Crystal, Space group, Case, Theory, Result, measured
LaY3Mn4Si4, P4mm, -, r2SCAN, max. atomic moment 3.61 Bohr magnetons; saturation magnetic polarisation Js 0.00 T; magnitude of the spin polarisation P at the Fermi energy 0.00 %; ferromagnetic stabilization energy relative to the lowest competing magnetic order -188 meV per magnetic atom, -
O6Pb4Ti, "Cc, monoclinic", Pb-site Tl, "the study of a defect (r²SCAN, along one configuration coordinate)", defect Huang-Rhys factor S 25.9; RT width of the acceptor PL band 0.586 eV, -
gamma′-Co3Ta, -, -, r²SCAN with the RPA's correction, average E_f of a set of vacancies after RPA correction 2.40 eV, -
LaScSi3, "Cmcm, orthorhombic", -, r²SCAN+rVV10, ΔEf -0.74 eV per atom, -
BiNbO4, Cmc21, -, HSE06, calculated Eg (direct) 3.93 eV; calculated energy gap including spin-orbit interaction 3.45 eV, "BiNbO4 (P-1): band gap 3.36 eV (powder, diffuse reflectance); BiNbO4 (Pnna): optical gap 3.08 eV (at an unstated temperature, by diffuse reflectance, on a polycrystal)"
O6Rh2U, "P4_2/mnm, tetragonal", -, r2SCAN, ε∞ (r2SCAN) 10.30, -
STeZn2, "Pna2_1, orthorhombic", -, r²SCAN+rVV10, mean atomic volume 23.4 Å^3/atom, -
O8SrV3, "C2/m, monoclinic", (11-2) surface, r²SCAN+U, H2O adsorption energy at a metal or metalloid cation site -1.06 eV; NH3 adsorption energy at a metal or metalloid cation site -1.00 eV; adsorption energy difference (H2O minus NH3) at a metal or metalloid cation site -0.06 eV, -
AsCoHf, "P4/nmm, tetragonal", -, r2SCAN, magnetization M 0.00 Bohr magnetons per atom, -
O56P16VW7, "P-1, triclinic", -, r²SCAN+U, crystallographic density Dx 4.38 g cm⁻³; E_compound − E_competing phases 3 meV/atom, -
LaTi7O16, Immm, -, r²SCANh, calculated Eg 1.84 eV, -
BiLu8O24Y7, "P-3m1, trigonal", (10-11) surface, r2SCAN, surface energy σ 1.46 J/m^2, -